Be2Zn3S4Se (No. 119) by PBEsol (remark: without LO-TO splitting) → ω_max(Γ) 590 cm^-1
RhPt2Zn4 intermetallic (No. 139) by r2SCAN → cell length a 5.783 Å, c 6.379 Å, density 11.75 g/cm3, mean NN distance 2.593 Å
LaAu2Pt3 intermetallic (No. 65) by PBEsol → lowest ω_opt(Γ) (< 0 if imaginary) 34.98 cm^-1, λ 0.485, conduction-electron mean free path at room temperature 5.774 nm
orthorhombic VIr, under uniaxial strain of +1.2% in the [010] direction by PBEsol (remark: without LO-TO splitting) → ω_max(Γ) 337 cm^-1
BaHgAsH (No. 129), -1.5% (001) biaxial strain by r2SCAN → electronic density of states near the Fermi level (within about 0.2 eV) 0.074 states/eV per atom, E_strained − E_unstrained 2.389 meV/atom, mean biaxial stress (tension positive) -1.114 GPa
Ir3RhCu intermetallic (No. 8) by r2SCAN → average nearest-neighbor distance around Ir (CN = 12) 2.682 Å, average nearest-neighbor distance around Rh (CN = 12) 2.684 Å
gold fluoride AuF3 (No. 182) by r2SCAN (remark: without LO-TO splitting) → ω_max(Γ) 500 cm^-1
Fe2PdAl3 intermetallic (No. 164) by PBEsol → ΔHf -0.53 eV/atom
MoSiGe (No. 153), at p = 9 GPa by PBEsol (remark: without LO-TO splitting) → ω_max(Γ) 378 cm^-1
WMo2Cr intermetallic (No. 216) by sX-LDA → computed Eg 0.00 eV
SiF4 (No. 217) by LAK → computed Eg (direct) 9.203 eV
ordered PtSe1.2Te0.8 (No. 156), at p = 1.5 GPa by optB88-vdW → electronic density of states near the Fermi level (within about 0.4 eV) 0.328 states/eV per atom
RbNaSb2S4 (No. 5) by SG4 → volume per atom 28.4 A^3/atom
cesium tin fluoride Cs2SnF6 (No. 164) by revPBE0+SOC → computed Eg 8.71 eV
SrMgCdAs2O8 (R3) by SevenNet-l3i5 (machine-learned potential) → volume per atom 13.4 A^3/atom
Sc2CH2 (P-3m1) by rMS-RPBEl → volume per atom 11.1 A^3/atom
D022 TaPd3 (No. 139), under uniaxial strain of +1.2% in the [100] direction by r2SCAN+SOC → volume per atom 15.2 A^3/atom [observed: unstrained TaPd3 (I4/mmm): volume = 15.01 Å³/atom (diffraction)]
Lu3NbO7 (Cmcm) by HSE06 → computed Eg 4.37 eV [observed: Lu3NbO7 (alloy, Fm-3m): band gap = 3.8 eV (absorption edge in optical transmission)]
indium nitride InN (No. 187) by PBEsol → lowest ω_opt(Γ) (< 0 if imaginary) 195.3 cm^-1
ZnSiN2 (No. 166) by PBEsol → ΔHf -0.52 eV/atom
FrNa2AsS4 (I-42m), +2.25% biaxial strain in the (100) plane by PBEsol → εs 7.7
ordered Mg0.5Cd0.5O (No. 160) by r2SCAN → relative energy E_rel (reference: R-3m structure) 94.69 meV/atom
Hf3In3Al2 intermetallic (No. 189) by HSE06 → electronic density of states near the Fermi level (within about 0.2 eV) 0.479 states/eV per atom, G_Hill 62.09 GPa, Young's modulus (Voigt–Reuss–Hill average) 154.0 GPa, c11 148.8 GPa, c12 59.59 GPa, c13 75.01 GPa
strontium aluminum gallium germanide SrAl2GaGe (No. 44) by PET-MAD-S 1.6 (machine-learned potential) → incompressibility 53 GPa
TiRhZn intermetallic (No. 99) by HSE06 → computed Eg 0.00 eV
lead germanide Pb2Ge3 (No. 12) by r2SCAN → lowest ω_opt(Γ) (< 0 if imaginary) 31.00 cm^-1
Zr4CN3 (No. 38) by PBEsol → volume per atom 12.3 A^3/atom
Ga2AlSbTe3 (Cm) by r2SCAN → avg. NN distance at the Sb site (4 neighbors) 2.664 Å
tin cadmium telluride SnCd2Te3 (No. 31) by PBEsol → volume per atom 36.8 A^3/atom
YCo4Sn (Cmmm) by HSEsol → volume per atom 15.9 A^3/atom
PdPt intermetallic (No. 166) by r2SCAN → volume per atom 15.1 A^3/atom
TlSbTeO6 (No. 149) by PBEsol (remark: doubtful: two programs disagree under PBEsol) → optical birefringence (extraordinary minus ordinary) -0.068